rev-vdW-DF2 predicts that zirconium(IV) sulfide (ZrS2) in P63/mmc has a R at 589 nm of 24.48 %, a real part of the complex refractive index at 589 nm of 2.540, a 589 nm extinction coefficient of 0.960, a real part of the complex refractive index at 193 nm of 1.935 and a 193 nm extinction coefficient of 2.015. As measured, ZrS2 (P-3m1) has a refractive index of 1.74 (along c).
r2SCAN gives Pd3Ge in Pmmn a R at 589 nm of 57.73 %, a real part of the complex refractive index at 589 nm of 2.436, a 589 nm extinction coefficient of 3.353, a real part of the complex refractive index at 193 nm of 1.652 and a 193 nm extinction coefficient of 1.735.
N12-SX predicts that Bi2SO6 in Cmce has a R at 589 nm of 19.45 %, a real part of the complex refractive index at 589 nm of 2.578, a 589 nm extinction coefficient of 0.000, a real part of the complex refractive index at 193 nm of 2.980 and a 193 nm extinction coefficient of 1.126.
r2SCAN predicts that cobalt monoboride (CoB) in Pnma (+1.5% biaxial strain in the (100) plane) has a R at 589 nm of 60.38 %, a real part of the complex refractive index at 589 nm of 3.011 and a real part of the complex refractive index at 193 nm of 2.104.
HSE06+BSE gives γ-Ge3N4 in Fd-3m (-1.6% biaxial strain in the (110) plane) a R at 589 nm of 18.93 % and a real part of the complex refractive index at 589 nm of 2.541. Measurements on unstrained Ge3N4 (Fd-3m) find a refractive index of 2.4 (Brillouin scattering combined with laser ultrasonics).
HSE06+BSE predicts that ordered BAl1.5In0.5N3 in P1 has a R at 589 nm of 15.95 % and a real part of the complex refractive index at 589 nm of 2.330.
LAK gives titanium monoselenide (TiSe) in Pnma (-2.4% biaxial strain in the (001) plane) a R at 589 nm of 47.10 %, a real part of the complex refractive index at 589 nm of 2.868, a 589 nm extinction coefficient of 2.593, a real part of the complex refractive index at 193 nm of 2.277 and a 193 nm extinction coefficient of 2.031.
MVS predicts that Ir7Hg in Fm-3m (-1.5% biaxial strain in the (111) plane) has a R at 589 nm of 75.05 %, a real part of the complex refractive index at 589 nm of 2.515, a 589 nm extinction coefficient of 5.288, a real part of the complex refractive index at 193 nm of 1.064 and a 193 nm extinction coefficient of 1.823.
TASK gives KBiN2 in Fd-3m a R at 589 nm of 19.00 %, a real part of the complex refractive index at 589 nm of 1.290, a 589 nm extinction coefficient of 1.061, a real part of the complex refractive index at 193 nm of 1.552 and a 193 nm extinction coefficient of 0.649.
HSE06+BSE predicts that CaLaBiZrO6 in R3 (on the lattice of SrLaBiZrO6) has a R at 589 nm of 14.54 % and a real part of the complex refractive index at 589 nm of 2.232.
PBEsol predicts that WGe2 in Pnma has a R at 589 nm of 46.84 %, a real part of the complex refractive index at 589 nm of 4.995, a real part of the complex refractive index at 193 nm of 1.853 and a 193 nm extinction coefficient of 3.553.
r2SCAN gives W3AgO8 in C2/m a R at 589 nm of 21.88 %, a real part of the complex refractive index at 589 nm of 1.307, a 589 nm extinction coefficient of 1.170, a real part of the complex refractive index at 193 nm of 1.370 and a 193 nm extinction coefficient of 0.863.
SOGGA predicts that silver aluminum disulfide (AgAlS2) in Amm2 has a R at 589 nm of 23.91 %, a real part of the complex refractive index at 589 nm of 2.895, a 589 nm extinction coefficient of 0.223, a real part of the complex refractive index at 193 nm of 2.318 and a 193 nm extinction coefficient of 1.883. Measurements on AgAlS2 (chalcopyrite, I-42d) find a refractive index of 2.3.
r2SCAN predicts that MgMnCu4Al2 in P4/mmm (on the lattice of MgMnCu4Zn2) has a R at 589 nm of 63.40 %, a real part of the complex refractive index at 589 nm of 2.116, a 589 nm extinction coefficient of 3.663, a real part of the complex refractive index at 193 nm of 1.040 and a 193 nm extinction coefficient of 2.037.
mBEEF predicts that silver gallium telluride (AgGaTe2) in P-4m2 has a R at 589 nm of 26.63 %, a real part of the complex refractive index at 589 nm of 2.923, a 589 nm extinction coefficient of 0.740, a real part of the complex refractive index at 193 nm of 1.614 and a 193 nm extinction coefficient of 2.312. Measurements on AgGaTe2 (I-42d) find a refractive index of 3 (infrared refractive index).
MGGAC predicts that Hf2TeOH2Br2 in Pm has a R at 589 nm of 20.78 %, a real part of the complex refractive index at 589 nm of 2.655, a 589 nm extinction coefficient of 0.215, a real part of the complex refractive index at 193 nm of 2.158 and a 193 nm extinction coefficient of 1.605.
PBEsol predicts that Mn3Ta5 in P4/mmm has a R at 589 nm of 63.79 %, a real part of the complex refractive index at 589 nm of 4.764, a real part of the complex refractive index at 193 nm of 1.525 and a 193 nm extinction coefficient of 2.956.
TPSSh predicts that SrO2 in Pnma (+1.6% biaxial strain in the (001) plane) has a R at 589 nm of 6.553 %, a real part of the complex refractive index at 589 nm of 1.688, a 589 nm extinction coefficient of 0.000, a real part of the complex refractive index at 193 nm of 1.866 and a 193 nm extinction coefficient of 0.131.
r2SCAN gives YWAs3 in P21/m (-0.5% biaxial strain in the (001) plane) a R at 589 nm of 37.10 %, a real part of the complex refractive index at 589 nm of 2.560, a 589 nm extinction coefficient of 1.899, a real part of the complex refractive index at 193 nm of 1.508 and a 193 nm extinction coefficient of 1.655.
MN15-L gives Cr2B in I4/mcm (+2% uniaxial strain along [001]) a R at 589 nm of 61.02 %, a real part of the complex refractive index at 589 nm of 3.540, a 589 nm extinction coefficient of 3.965, a real part of the complex refractive index at 193 nm of 1.422 and a 193 nm extinction coefficient of 2.560.
GAM predicts that Al6N2P3As in P3m1 (at 4 GPa) has a R at 589 nm of 24.43 %, a real part of the complex refractive index at 589 nm of 2.951, a 589 nm extinction coefficient of 0.105, a real part of the complex refractive index at 193 nm of 1.918 and a 193 nm extinction coefficient of 2.544.
r2SCAN predicts that Ti6GaSi in P-6m2 has a R at 589 nm of 56.90 %, a real part of the complex refractive index at 589 nm of 3.578, a 589 nm extinction coefficient of 3.500, a real part of the complex refractive index at 193 nm of 1.996 and a 193 nm extinction coefficient of 2.311.
MS0 predicts that Bi2LaAlO6 in P4/mmm has a R at 589 nm of 43.20 %, a real part of the complex refractive index at 589 nm of 4.060, a 589 nm extinction coefficient of 1.728, a real part of the complex refractive index at 193 nm of 0.499 and a 193 nm extinction coefficient of 0.915.
OFR2 predicts that Zr3Pd3Al2Ga in Ama2 has a R at 589 nm of 59.27 %, a real part of the complex refractive index at 589 nm of 3.518, a 589 nm extinction coefficient of 3.760, a real part of the complex refractive index at 193 nm of 1.431 and a 193 nm extinction coefficient of 2.021.